First-principles data

| Formula | Symmetry | Functional | Remark | Calculated Eg [eV] | observed |
|---|---|---|---|---|---|
| K3BP2 | C2/c | HSE06 | - | 2.41 | - |
| ZrSnTe4 | P2/m | r2SCAN | - | 0.00 | - |
| Y2HgO4 | C2/m | HSE06 | - | 3.72 | - |
| TbGa | Cmcm | r2SCAN | 4f levels left out | 0.00 | - |
| SbSe2 | Cmc21 | HSE06 | - | 0.76 | - |
| Ruddlesden-Popper Sr2TiO4 | I4/mmm | HSE06 | - | 3.57 | band gap = 3.33 eV (Ruddlesden-Popper n=1 layered perovskite, tetragonal, powder, UV-Vis diffuse reflectance) |
| NaSn3SbTe5 | R3m | HSE06 | - | 0.36 | - |
| YZr4N4 | I4/m | r2SCAN | - | 0.00 | - |